Simulation summary

r²SCAN predicts that rhombohedral tetraaluminium tricarbide has a lattice constant a of 3.334 Å, a lattice constant c of 24.92 Å, a density of 2.988 g/cm³, a mean distance to the nearest neighbour of 1.961 Å, a shortest distance from Al to its first shell of neighbours of 1.914 Å and a longest distance from Al to its first shell of neighbours of 2.166 Å. In experiments on it, a = 3.33, c = 24.98 Å (D7_1 type) and the density is 2.99 g/cm³ (hexagonal). r²SCAN gives Mg₂CdZn₂S₅ [I4̄m2, #119] (+3% biaxial strain in the (001) plane) a lattice constant a of 4.064 Å, a lattice constant c of 26.98 Å, a density of 3.370 g/cm³, a mean distance to the nearest neighbour of 2.424 Å, a shortest distance from Cd to its first shell of neighbours of 2.540 Å and a longest distance from Cd to its first shell of neighbours of 2.540 Å. r²SCAN predicts that KTl3F4 [Pm] has a lattice constant a of 5.505 Å, a lattice constant b of 5.190 Å, a lattice constant c of 5.931 Å, a density of 7.139 g/cm³, a mean distance to the nearest neighbour of 2.465 Å and a β of the conventional cell of 91.83 °. r²SCAN predicts that Mg₃ZnO₄ [P4̄3m, #215] has a lattice constant a of 4.555 Å, a density of 3.554 g/cm³ and a mean distance to the nearest neighbour of 1.970 Å. r²SCAN gives wurtzite magnesium selenide [P6₃mc, #186] a lattice constant a of 4.216 Å, a lattice constant c of 6.805 Å, a density of 3.274 g/cm³, a mean distance to the nearest neighbour of 2.570 Å, a shortest distance from Se to its first shell of neighbours of 2.570 Å and a longest distance from Se to its first shell of neighbours of 2.577 Å. Measurements on MgSe (P63mc) find a = 4.145, c = 6.723 Å (hexagonal). Measurements on MgSe (cubic) find a density of 4.2 g/cm³. HSE predicts that SnZrCl₆ [R3̄, #148] (-0.8% uniaxial strain along [0001]) has a lattice constant a of 6.691 Å, a lattice constant c of 18.08 Å, a density of 3.004 g/cm³, a mean distance to the nearest neighbour of 2.520 Å, a shortest distance from Zr to its first shell of neighbours of 2.472 Å and a longest distance from Zr to its first shell of neighbours of 2.472 Å. r²SCAN predicts that SrCa5O6 [C2/m] has a lattice constant a of 5.954 Å, a lattice constant b of 10.31 Å, a lattice constant c of 5.949 Å, a density of 3.703 g/cm³, a mean distance to the nearest neighbour of 2.378 Å and a β of the conventional cell of 109.5 °. r²SCAN gives Ta₄Au [I4/m, #87] a lattice constant a of 7.151 Å, a lattice constant c of 3.491 Å, a density of 17.13 g/cm³ and a mean distance to the nearest neighbour of 2.834 Å. GGA-PBEsol gives MnWF₆ [R3̄, #148] (remark: doubtful) a lattice constant a of 5.544 Å and a lattice constant c of 14.10 Å. r²SCAN gives InAl₃P₂As₂ [P4̄m2, #115] (+1% uniaxial strain along [110]) a lattice constant a of 4.025 Å, a lattice constant c of 11.33 Å, a density of 3.688 g/cm³, a mean distance to the nearest neighbour of 2.439 Å, a shortest distance from Al to its first shell of neighbours of 2.403 Å and a longest distance from Al to its first shell of neighbours of 2.445 Å. r²SCAN gives BaCaI4 [Cmmm] a lattice constant a of 11.00 Å, a lattice constant b of 11.02 Å, a lattice constant c of 4.910 Å, a density of 3.822 g/cm³, a mean distance to the nearest neighbour of 3.201 Å and a mean distance from Ba to its 6 nearest neighbours of 3.432 Å. GGA-PBEsol gives SrMnIrP₂ [I4̄m2, #119] a lattice constant a of 3.931 Å, a lattice constant c of 11.14 Å, a density of 7.654 g/cm³ and a mean distance to the nearest neighbour of 2.467 Å. r²SCAN gives NaSnGaF₆ [P312, #149] a lattice constant a of 5.488 Å, a lattice constant c of 4.946 Å, a density of 4.188 g/cm³ and a mean distance to the nearest neighbour of 1.998 Å. HSE gives Na₃Hg₂In₃Te₈ [P4̄, #81] a lattice constant a of 6.914 Å, a lattice constant c of 12.59 Å, a density of 5.063 g/cm³, a mean distance to the nearest neighbour of 2.856 Å, a shortest distance from In to its first shell of neighbours of 2.801 Å and a longest distance from In to its first shell of neighbours of 2.805 Å. r²SCAN gives VAu [P4/nmm, #129] (at 8 GPa) a lattice constant a of 3.154 Å, a lattice constant c of 5.978 Å, a density of 13.85 g/cm³, a mean distance to the nearest neighbour of 2.635 Å, a shortest distance from V to its first shell of neighbours of 2.598 Å and a longest distance from V to its first shell of neighbours of 2.806 Å. r²SCAN gives lead diselenide (PbSe₂) [I4/mcm, #140] (-0.75% biaxial strain in the (001) plane) a lattice constant a of 6.428 Å, a lattice constant c of 7.859 Å, a density of 7.470 g/cm³, a mean distance to the nearest neighbour of 2.648 Å, a shortest distance from Pb to its first shell of neighbours of 3.194 Å and a longest distance from Pb to its first shell of neighbours of 3.194 Å. As measured, unstrained PbSe2 (I4/mcm) has a = 6.427, c = 7.703 Å (powder X-ray diffraction). r²SCAN gives Mo2Ru3Ir2Rh [Amm2] a lattice constant a of 4.356 Å, a lattice constant b of 5.469 Å, a lattice constant c of 9.459 Å, a density of 14.48 g/cm³ and a mean distance to the nearest neighbour of 2.686 Å. r²SCAN gives Ba2Zn [C2/m] a lattice constant a of 5.850 Å, a lattice constant b of 5.851 Å, a lattice constant c of 8.173 Å, a density of 4.322 g/cm³, a mean distance to the nearest neighbour of 3.491 Å and a mean distance from Zn to its 8 nearest neighbours of 3.492 Å. r²SCAN predicts that BaIn₂ [Imma, #74] (-0.75% biaxial strain in the (001) plane) has a lattice constant a of 5.237 Å, a lattice constant b of 8.546 Å, a lattice constant c of 8.668 Å, a density of 6.283 g/cm³, a mean distance to the nearest neighbour of 3.193 Å and a shortest distance from Ba to its first shell of neighbours of 3.541 Å. r2SCAN+rVV10 predicts that SnPbSeTe [Pmn2₁, #31] has a lattice constant a of 4.367 Å, a lattice constant b of 12.06 Å, a lattice constant c of 4.680 Å, a density of 7.173 g/cm³ and a mean distance to the nearest neighbour of 2.888 Å. r²SCAN gives SrAsH [P2₁/m, #11] a lattice constant a of 4.380 Å, a lattice constant b of 4.777 Å, a lattice constant c of 6.472 Å, a density of 4.044 g/cm³, a mean distance to the nearest neighbour of 1.938 Å and a mean distance from As to its nearest neighbour of 1.541 Å. r²SCAN predicts that hexagonal tungsten monocarbide [P6̄m2, #187] (+1.6% uniaxial strain along [0001]) has a lattice constant a of 2.904 Å, a lattice constant c of 2.881 Å, a density of 15.45 g/cm³, a mean distance to the nearest neighbour of 2.211 Å, a shortest distance from W to its first shell of neighbours of 2.211 Å and a longest distance from W to its first shell of neighbours of 2.211 Å. As measured, unstrained WC (simple hexagonal, P-6m2) has a density of 15.7 g/cm³. As measured, unstrained WC (α, hexagonal, P-6m2) has a = 2.906, c = 2.839 Å. r²SCAN predicts that BiSO [I4/mmm, #139] has a lattice constant a of 3.929 Å, a lattice constant c of 14.69 Å, a density of 7.528 g/cm³, a mean distance to the nearest neighbour of 2.249 Å and a mean distance from Bi to its 4 nearest neighbours of 2.339 Å. r²SCAN gives BeHgZn2S4 [R3m] a lattice constant a of 3.784 Å, a lattice constant c of 38.05 Å, a density of 4.948 g/cm³ and a mean distance to the nearest neighbour of 2.266 Å. r²SCAN gives antifluorite dimagnesium silicide (-1% biaxial strain in the (111) plane) a lattice constant a of 6.294 Å, a density of 2.043 g/cm³, a mean distance to the nearest neighbour of 2.718 Å, a shortest distance from Si to its first shell of neighbours of 2.718 Å, a longest distance from Si to its first shell of neighbours of 2.747 Å and a strain normal to the (111) plane of 0.401 %. When unstrained Mg2Si (Fm-3m) is measured, the density is 1.98 g/cm³ (300 K). When unstrained Mg2Si (antifluorite, Fm-3m) is measured, a = 6.34 Å. GGA-PBEsol predicts that FeIr3 [P4/mmm] (+3.6% biaxial strain in the (110) plane) has a lattice constant a of 3.807 Å, a lattice constant c of 3.898 Å, a density of 18.62 g/cm³, a mean distance to the nearest neighbour of 2.621 Å, a shortest distance from Fe to its first shell of neighbours of 2.621 Å and a longest distance from Fe to its first shell of neighbours of 2.761 Å. Experiment gives unstrained FeIr3 (chengdeite, Pm-3m) a density of 19.3 g/cm³ (X-ray density). r²SCAN gives RuGe2 [C2/m] (at 20 GPa) a lattice constant a of 8.773 Å, a lattice constant b of 2.961 Å, a lattice constant c of 7.433 Å, a density of 9.689 g/cm³, a mean distance to the nearest neighbour of 2.414 Å and a shortest distance from Ru to its first shell of neighbours of 2.432 Å. r2SCAN+rVV10 predicts that CaSnBr4 [C2/m] has a lattice constant a of 14.50 Å, a lattice constant b of 4.250 Å, a lattice constant c of 7.462 Å, a density of 4.009 g/cm³, a mean distance to the nearest neighbour of 2.911 Å and a β of the conventional cell of 120.4 °. HSE06+D3 gives ClF [P21/c] (at 4.5 GPa) a lattice constant a of 5.962 Å, a lattice constant b of 3.736 Å, a lattice constant c of 5.939 Å, a density of 2.818 g/cm³, a mean distance to the nearest neighbour of 1.626 Å and a shortest distance from Cl to its first shell of neighbours of 1.626 Å. r2SCAN+D3(BJ) predicts that SiSe2 [Ibam] (at 6 GPa) has a lattice constant a of 5.524 Å, a lattice constant b of 8.612 Å, a lattice constant c of 5.652 Å, a density of 4.595 g/cm³ and a mean distance to the nearest neighbour of 2.257 Å. In experiments on SiSe2 (phase not stated) at ambient pressure, the density is 3.665 g/cm³. r²SCAN gives Sc₃ZnAl₃Ge₂ [P6̄2m, #189] a lattice constant a of 6.808 Å, a lattice constant c of 3.937 Å, a density of 4.481 g/cm³ and a mean distance to the nearest neighbour of 2.636 Å. r²SCAN gives Mg₂SnGeN₄ [Pmn2₁, #31] (-1% uniaxial strain along [100]) a lattice constant a of 6.467 Å, a lattice constant b of 5.873 Å, a lattice constant c of 5.339 Å, a density of 4.847 g/cm³, a mean distance to the nearest neighbour of 1.936 Å and a shortest distance from Ge to its first shell of neighbours of 1.859 Å.